DFT results

| Crystal | Symmetry | Method | Result | observed |
|---|---|---|---|---|
| Heusler Ru₂TiAl | Fm3̄m | r²SCAN | calculated density 8.30 g cm⁻³; energy above the lowest-energy combination of other phases -3 meV/atom; E_coh per atom 6.05 eV/atom; Fermi-level density of states 0.88 per eV per atom | - |
| NaGa4 | I4/mmm | r²SCAN | E_f -0.18 eV/atom | - |
| BaNbO₂N | Pmc2₁ | HSE06 | computed Eg 3.00 eV | BaNbO2N (alloy, Pm-3m): band gap = 1.8 eV (optical absorption edge) |
| TlAg₃S₂ | C2/m | r²SCAN | calculated density 7.36 g cm⁻³; energy above the lowest-energy combination of other phases 33 meV/atom; E_coh per atom 2.96 eV/atom | - |